CoNi3Ge2Si2 (space group Pm)
functional: r²SCAN
mean atomic volume: 12.5 Å^3/atom

Cr2Mn4Al3 (space group P-3m1, No. 164)
functional: PET-OMat-S (machine-learned potential)
G_Hill: 88.13 GPa
E_Hill: 220.5 GPa
elastic stiffness constant C11: 276.9 GPa
elastic stiffness constant C12: 95.33 GPa
elastic stiffness constant C13: 64.36 GPa
elastic stiffness constant C33: 328.8 GPa

SrCd2Br6 (space group C2/m, No. 12)
functional: GLLB-SC
remark: doubtful
hole eff. mass (directional harmonic avg.): 1.595 m_0

NiPd5In4 (space group C2/m, No. 12), cell parameters taken from NiAu5In4
functional: r²SCAN
G_Hill: 25.65 GPa
E_Hill: 67.98 GPa
polycrystalline Poisson's ratio ν (Hill average): 0.325
polycrystalline longitudinal sound velocity: 3.402 km s⁻¹
polycrystalline shear wave velocity: 1.732 km s⁻¹
Debye temperature derived from elastic moduli: 211.5 K

Ca3In2O6 (space group I4/mmm, No. 139)
functional: LAK
electron band mass: 0.35 m_0

HfTa4W5 (space group P4/mmm, No. 123), sheared by +3.6% between the [100] and [001] axes
functional: PBEsol
D(E) averaged from about 0.2 eV below to about 0.2 eV above EF: 0.864 states/eV per atom
E_strained − E_unstrained: 6.103 meV atom⁻¹
shear stress component: 3.065 GPa

C10H16N2O8Pd (space group P1), at 0.5 GPa
functional: HSE06
calculated minimum direct energy gap: 4.385 eV

Rb2NaMnH6 (space group P-3m1, No. 164)
functional: SevenNet-0 (machine-learned potential)
mean atomic volume: 18.1 Å^3/atom

TiWV2C4 (space group C2/m, No. 12)
functional: PET-OMat-S (machine-learned potential)
compression modulus: 276 GPa

MnFePtCo (space group Imm2, No. 44), uniaxially strained by -3.6% along [100]
functional: BEEF-vdW
magnetic moment per atom: 0.00 μ_B/atom

BaSrRu2Rh4In8 (space group P2/m, No. 10)
functional: PBEsol
enthalpy of formation: -0.28 eV per atom

Sr2AgGa (space group R3m, No. 160), cell parameters taken from Sr2CuGa
functional: MS-B86bl
D(E) averaged from about 0.2 eV below to about 0.2 eV above EF: 0.868 states/eV per atom
⟨vF⟩: 3.448 10⁵ m/s

Sr3TiFe2O9 (space group P4/mmm, No. 123), uniaxially strained by +1.6% along [110]
functional: PBEsol
magnetic moment per atom: 0.44 μ_B/atom

LaTaN2O (space group Fmmm, No. 69), -1.5% (001) biaxial strain
functional: PBEsol
mean atomic volume: 12.6 Å^3/atom

HfVSb (space group I4/mmm), +0.5% biaxial strain in the (110) plane
functional: revTPSS
D(E) averaged from about 0.2 eV below to about 0.2 eV above EF: 0.550 states/eV per atom

HfMn3Li8 (space group P3m1)
functional: PBEsol
remark: not the ground state
mean atomic volume: 15.7 Å^3/atom

spinel CdAl2O4, at 4 gigapascals
functional: LDA
remark: doubtful
hole eff. mass (directional harmonic avg.): 0.722 m_0

TaNi3 (space group P21/m)
functional: EAM (force field)
mean atomic volume: 11.9 Å^3/atom
measured: TaNi3 (Pmmn): volume = 12.22 Å³/atom (diffraction)

CClP (space group I4mm, No. 107)
functional: rVV10
enthalpy of formation: 0.61 eV per atom

Ag3AuSb4Te4 (space group P-1, No. 2), ordering with P-1 symmetry, 50% of pairs unlike
functional: HSE06
remark: doubtful: it includes the strain energy of another functional's geometry
relative energy vs. Cm ordering: -0.979 meV atom⁻¹

FrAg3S2 (space group P-3m1, No. 164)
functional: vdW-DF2
remark: doubtful: it relaxed to a cell whose proportions differ from the given one's by over 8%
frequency of the lowest Γ-point optical mode (negative values denote imaginary frequencies): 39.85 1/cm

TiW4 (space group I4/m, No. 87)
functional: PET-MAD-S 1.6 (machine-learned potential)
frequency of the lowest Γ-point optical mode (negative values denote imaginary frequencies): 137.4 1/cm

C6F8O4 (space group P-1, No. 2), at 4.5 gigapascals
functional: HSE06+D3(BJ)
mean atomic volume: 10.1 Å^3/atom

SnPb7Se4Te4 (space group Pm)
functional: r2SCAN+rVV10
remark: doubtful
hole eff. mass (directional harmonic avg.): 0.108 m_0

Sc3AlO (space group Pm-3m, No. 221), -3% (111) biaxial strain
functional: PBEsol
D(E) averaged from about 0.2 eV below to about 0.2 eV above EF: 0.597 states/eV per atom
E_strained − E_unstrained: 23.27 meV atom⁻¹
average of the two in-plane principal stresses (tension taken as positive): -7.815 GPa

Rh4NiAl5 (space group P4/mmm, No. 123)
functional: r2SCAN+rVV10
enthalpy of formation: -1.05 eV per atom

ZrTiO4 (space group P-421m, No. 113), under uniaxial strain of +2% in the [001] direction, other dimensions fixed
functional: HSE06
calculated minimum direct energy gap: 3.958 eV
hole eff. mass (directional harmonic avg.): 2.066 m_0
measured: unstrained ZrTiO4 (alloy, Pbcn): band gap = 3.65 eV (diffuse reflectance at room temperature)

NbCu3 (space group Fm-3m, No. 225)
functional: LDA
remark: doubtful: it includes the strain energy of another functional's geometry
enthalpy of formation: 0.10 eV per atom

ScNi2Pt2Au (space group Imm2, No. 44)
functional: r²SCAN
D(E) averaged from about 0.2 eV below to about 0.2 eV above EF: 0.715 states/eV per atom

LiRhSe2 (space group P-3m1, No. 164), at 16 gigapascals
functional: r²SCAN
calculated minimum direct energy gap: 0.762 eV

NbPt2SSe5 (space group Cm, No. 8)
functional: LDA
calculated band gap: 0.00 eV

Ni2GeSi (space group Pmc21, No. 26)
functional: PBEsol
mean atomic volume: 12.5 Å^3/atom